DFT results

| compound | symmetry | system | measured | theory | result |
|---|---|---|---|---|---|
| LaLuAl2O6 | Pmc21 | - | - | DFT (r2SCAN) | shear modulus 121 GPa; Young modulus 304 GPa |
| Bi<sub>8</sub>Te<sub>9</sub> | #166 | - | formation enthalpy = -286.9 kJ/mol (powder, 298 K, EMF of concentration cells) | DFT (PBE) | formation energy from the elements -0.2 eV/atom |
| BiAs<sub>3</sub> | #166 | - | - | r²SCAN+rVV10 | density 6.87 g/cm³; energy above the convex hull of competing phases 28 meV atom⁻¹; cohesive energy 2.93 eV/atom; DOS at the Fermi level 0.12 per eV per atom |
| pyrophanite (TiMnO<sub>3</sub>) | #148 | - | formation enthalpy = -1354 kJ/mol, or -2.8077 eV/atom (298 K) | r²SCAN+U | formation energy from the elements -2.8 eV/atom |
| HB2O2 | I-42d | - | - | DFT (PBE) | density 0.56 g/cm³; energy above the convex hull of competing phases 143 meV atom⁻¹; cohesive energy 5.66 eV/atom |
| GaOCl | #29 | - | - | r²SCAN+D4 | net magnetization 0.0 μB/atom |
| TlLi<sub>2</sub> | #191 | - | - | the RPA on formation and cohesion (on PBEsol's orbitals) | random-phase-approximation (RPA) formation energy -0.20 eV/atom; E<sub>coh</sub> (RPA) 1.89 eV/atom |
| CrBaKF<sub>6</sub> | #216 | double counting: following, kelvin: 600 | - | PBEsol+DMFT at 600 K, paramagnetic | largest persistent on-site moment along one axis in the paramagnetic DMFT solution 2.9 μB; largest DMFT instantaneous on-site magnetic moment (z component) 3.00 μB |
| Nb2V4BeAl | P4/mmm | - | - | DFT (r2SCAN) | net magnetization 0.0 μB/atom |
| LuScPt2 | Cmcm | - | - | DFT (PBE) | V/N 19 Å³/atom |
| rhombohedral Ni<sub>3</sub>Se<sub>2</sub> | #155 | - | - | DFT (PBE) | B<sub>0</sub> 105 GPa |
| ZnAlO<sub>5</sub>P | #12 | - | - | DFT (r2SCAN) | formation energy from the elements -2.5 eV/atom |
| SnTh<sub>2</sub>N<sub>2</sub>Br | #129 | NM calculation | - | DFT (r2SCAN) | density 8.42 g/cm³; cohesive energy 6.14 eV/atom; DOS at the Fermi level 0.168 per eV per atom |
| CrNa<sub>2</sub>O<sub>3</sub> | #63 | - | - | r²SCAN+U | net magnetization 0.0 μB/atom |
| AuCs | #194 | - | - | DFT (PBE) | formation energy from the elements -0.3 eV/atom |
| Co<sub>6</sub>HfBP<sub>3</sub> | #187 | - | - | DFT (r2SCAN) | V/N 11 Å³/atom |
| PdLaKO<sub>4</sub> | #129 | - | - | DFT (r2SCAN) | V/N 15 Å³/atom |
| La3Pt3Bi4 | I-43d | - | - | DFT (PBE) | density 11.27 g/cm³; energy above the convex hull of competing phases 26 meV atom⁻¹; cohesive energy 4.85 eV/atom; DOS at the Fermi level 0.84 per eV per atom |
| Lu<sub>4</sub>LaN<sub>5</sub> | #166 | - | - | DFT (r2SCAN) | net magnetization 0.0 μB/atom |
| NbCu<sub>4</sub>S<sub>4</sub>Cl | #46 | - | - | hybrid DFT (HSE06) | computed smallest direct band-gap energy E<sub>g</sub>,dir 1.69 eV |
| Fe<sub>2</sub>CoSe<sub>4</sub> | #50 | - | - | DFT (r2SCAN) | maximum magnetic moment on an individual atom 3.27 μB; volume magnetization μ<sub>0M</sub> 0.00 T |
| MnKO₂ | Cmcm | - | - | r²SCAN+rVV10 | formation energy from the elements -2.0 eV/atom |
| Co<sub>3</sub>LiSi<sub>2</sub> | #164 | - | - | DFT (r2SCAN) | computed energy gap 0.0 eV |
| rock salt CdS | - | - | CdS (P63mc): formation enthalpy = -144 kJ/mol, or -0.746 eV/atom (298 K) | HSEsol | formation energy from the elements -0.7 eV/atom |
| BaSiF<sub>6</sub> | #166 | start: r²SCAN | - | G0W0@r²SCAN | lowest direct r2SCAN+G0W0 bandgap 12.76 eV; difference between the direct and fundamental band gaps (G0W0 from r2SCAN) 0.00 eV |
| WFeN<sub>2</sub> | #194 | - | - | DFT (r2SCAN) | maximum spin polarization of the current over all directions 0.0 %; max. AM spin splitting 0.33 eV; average altermagnetic spin splitting 0.031 eV; altermagnetic (AM) stabilisation energy ΔE = min(E<sub>non</sub>-AM) − min(E<sub>AM</sub>) 14.8 meV per magnetic atom |
| AlBeNaP<sub>2</sub> | #156 | - | - | hybrid DFT (HSE06) | net magnetization 0.0 μB/atom |
| CsCuF4 | P4/mmm | - | - | hybrid DFT (HSE06) | net magnetization 0.0 μB/atom |
| Rb<sub>2</sub>O<sub>7</sub>Cl | #38 | - | - | DFT (r2SCAN) | computed smallest direct band-gap energy E<sub>g</sub>,dir 2.73 eV |
| VCoK<sub>2</sub>Cl<sub>6</sub> | #148 | - | - | r²SCAN+U | computed energy gap 1.3 eV |
| Li<sub>2</sub>SiF<sub>6</sub> | #18 | - | - | hybrid DFT (HSE06) | net magnetization 0.0 μB/atom |
| RhNiF<sub>8</sub> | #2 | - | - | r²SCAN+U | V/N 12 Å³/atom |